Sm2MnCrO6 [P2_1/c]; r²SCAN; volume 11 Å³/atom
α-TeO2 [P4_12_12]; r²SCAN+rVV10; volume 15 Å³/atom [lab value: volume = 14.66 Å³/atom (diffraction)]
SnS2 [I-42d]; r²SCAN+rVV10; volume 27 Å³/atom
Ti3Fe3SiAs2 [P-62m]; GGA-PBE; volume 14 Å³/atom
Mo2CH [P-3m1]; r²SCAN; volume 10 Å³/atom
YIr2Ga3 [P6/mmm]; r²SCAN; volume 17 Å³/atom
AcAuSb [P6_3/mmc]; r²SCAN; volume 29 Å³/atom
Be3B2O6 [R3]; r²SCAN; volume 7 Å³/atom
NbBi2 [I4/mcm]; r²SCAN; volume 25 Å³/atom
Li7CuF9 [C2]; r²SCAN; volume 9 Å³/atom
YScGe [P-62m]; r²SCAN; volume 23 Å³/atom
Rb3W2Br9 [R3m]; r²SCAN; volume 32 Å³/atom